Computed values

## NiPdSi2 (P21), +1.5% biaxial strain in the (100) plane
r2SCAN results
volume per atom: 12.9 A^3/atom

## rhombohedral germanium monoselenide
PBE results
volume per atom: 23.7 A^3/atom
measured: GeSe (Pnma): volume 22.91 Å³/atom (diffraction)

## rhombohedral MgY4ScOs2 (R-3m)
PET-OMat-S (machine-learned potential) results
volume per atom: 22.5 A^3/atom

## orthorhombic AlB3N4 (Imm2), at 1 GPa
PBE+D3(BJ) results
volume per atom: 10.0 A^3/atom

## CuPt-ordered GaAlAs2 (R3m)
PBE results
volume per atom: 23.6 A^3/atom

## kyanite (Al2SiO5) (P-1), at 3 GPa
PBEsol results
volume per atom: 9.1 A^3/atom
measured: Al2SiO5 (P-1) at ambient pressure: volume 9.19 Å³/atom (diffraction)

## In2AlAsSb2 (P3m1)
PBE+D3(BJ) results
volume per atom: 30.5 A^3/atom

## tetragonal Ni6InAs (P4/mmm), -0.5% biaxial strain in the (001) plane
MACE-MPA-0 (machine-learned potential) results
volume per atom: 12.2 A^3/atom

## α-platinum(IV) oxide (P-3m1)
r2SCAN+rVV10 results
volume per atom: 11.4 A^3/atom

## face-centered cubic niobium metal
r2SCAN results
volume per atom: 18.7 A^3/atom
measured: Nb (Im-3m): volume 18.56 Å³/atom (diffraction)

## Ni2GeSi (Pmm2)
MS2 results
volume per atom: 12.0 A^3/atom

## monoclinic PtPd2NiSi4 (Pm), +0.75% biaxial strain in the (001) plane
SevenNet-l3i5 (machine-learned potential) results
volume per atom: 14.6 A^3/atom

## BiAsO4 (P21/c)
PBEsol results
volume per atom: 13.5 A^3/atom
measured: volume 13.35 Å³/atom (diffraction)

## monoclinic dilithium cuprate (C2/m)
LDA results
volume per atom: 9.3 A^3/atom
measured: Li2CuO2 (Immm): volume 9.62 Å³/atom (diffraction)

## tetragonal tungstic oxide (P-421m), +1% uniaxial strain along [110]
r2SCAN results
volume per atom: 14.0 A^3/atom
measured: unstrained WO3 (P21/c): volume 13.24 Å³/atom (diffraction)

## monoclinic yttrium orthoniobate (P2/c), started as P2/c
MACE-MPA-0 (machine-learned potential) results
volume per atom: 12.7 A^3/atom
measured: YNbO4 (C2/c): volume 12.22 Å³/atom (diffraction)

## Pt3PdSi4 (Pm)
PBE results
volume per atom: 15.3 A^3/atom

## orthorhombic AuPb2Sn2 (Ccc2)
rev-vdW-DF2 results
volume per atom: 29.2 A^3/atom

## In5PAs4 (I-4m2), +4.5% biaxial strain in the (001) plane
optB86b-vdW results
volume per atom: 29.3 A^3/atom

## rhombohedral PbSnSbBi (R3m), at 1.5 GPa
PET-OMat-S (machine-learned potential) results
volume per atom: 31.4 A^3/atom

## orthorhombic silicon dioxide (Imma)
non-SCC DFTB (tight binding) results
volume per atom: 17.9 A^3/atom
measured: SiO2 (P3221): volume 12.57 Å³/atom (diffraction)

## trigonal ordered Al0.5Ga0.5P (P3m1)
GFN1-xTB (tight binding) results
volume per atom: 21.9 A^3/atom

## monoclinic ordered NbAs0.75P0.25 (C2), +0.8% biaxial strain in the (010) plane
PBEsol results
volume per atom: 16.9 A^3/atom

## TiS2 (P-3m1), +3% biaxial strain in the (0001) plane
GFN1-xTB (tight binding) results
remark: doubtful: it relaxed to a cell whose proportions differ from the given one's by over 8%
volume per atom: 18.0 A^3/atom
measured: unstrained TiS2 (P-3m1): volume 18.96 Å³/atom (diffraction)

## SnGeSe2 (Cm)
MACE-MPA-0 (machine-learned potential) results
remark: doubtful
volume per atom: 25.0 A^3/atom

## rhombohedral Ti4TaC2N3 (R3m)
r2SCAN results
volume per atom: 10.0 A^3/atom

## tetragonal NaCa (P4/mmm)
PBEsol results
volume per atom: 38.2 A^3/atom

## tetragonal dimagnesium silicate (I4/mmm), at 5 GPa
PBE+D3(BJ) results
volume per atom: 8.9 A^3/atom
measured: Mg2SiO4 (Pnma) at ambient pressure: volume 10.37 Å³/atom (diffraction)

## GaAl3S6 (Cm)
LDA results
volume per atom: 18.1 A^3/atom

## cubic IrAg3N (Pm-3m)
PBE results
volume per atom: 15.6 A^3/atom

## orthorhombic ordered In0.5Sc0.5N (Pna21), +2.4% uniaxial strain along [100]
PET-OMAD-S (machine-learned potential) results
volume per atom: 14.9 A^3/atom

## ZrTiN2I2 (Pmm2), -1.6% uniaxial strain along [100]
PET-OMAD-S+D3(BJ) (machine-learned potential) results
volume per atom: 20.6 A^3/atom